First-principles data

According to DFT-PBEsol, hexagonal LaN (lanthanum nitride) (P63/mmc, hexagonal) has a volume of 20.9 A^3/atom. Experimentally, LaN (Fm-3m) has a volume of 18.50 Å³/atom (diffraction). According to SCAN+rVV10, wurtzite silicon carbide (under uniaxial strain of +2.4% in the [1-100] direction) has a volume of 10.5 A^3/atom. Experimentally, unstrained SiC (P63mc) has a volume of 10.34 Å³/atom (diffraction). According to DFT-PBEsol, orthorhombic GeSi5C2 (Pmm2, orthorhombic) (under uniaxial strain of +2.4% in the [100] direction) has a volume of 14.8 A^3/atom. According to PET-OMat-S (machine-learned potential), hexagonal Sr2Au2PAs (P-6m2, hexagonal) has a volume of 24.6 A^3/atom. At the DFT-r2SCAN level, monoclinic NaPbCl3 (Pm, monoclinic) shows a volume of 34.0 A^3/atom. At the DFT-PBEsol level, rhombohedral Sr2NiCu (R3m, rhombohedral) shows a volume of 28.8 A^3/atom. At the SOGGA level, Hg2Cd4SeTe5 (P3m1) shows a volume of 33.0 A^3/atom. At the DFT-PBEsol level, LuNi4Ge (F-43m) shows a volume of 13.0 A^3/atom. According to PET-OMat-S (machine-learned potential), tetragonal TaCuAg (P4/nmm, tetragonal) has a volume of 16.0 A^3/atom. According to HISS+SOC, trigonal RbCaSbBr6 (P312, trigonal) has a volume of 39.9 A^3/atom. At the SevenNet-0 (machine-learned potential) level, trigonal SnGe (P-3m1, trigonal) shows a volume of 30.1 A^3/atom. According to DFT-r2SCAN, tetragonal RbLi2VO4 (I-42m, tetragonal) has a volume of 13.4 A^3/atom. At the PET-OMat-S (machine-learned potential) level, monoclinic V2Se5 (C2/c, monoclinic) shows a volume of 21.4 A^3/atom. At the LAK level, PtNi3Al4 (Im-3m) shows a volume of 12.8 A^3/atom. According to EAM (force field), tetragonal Ta3Mo5 (P4mm, tetragonal) has a volume of 16.4 A^3/atom. At the DFT-HSE06 level, Hf2PdAg (Fm-3m) shows a volume of 19.0 A^3/atom.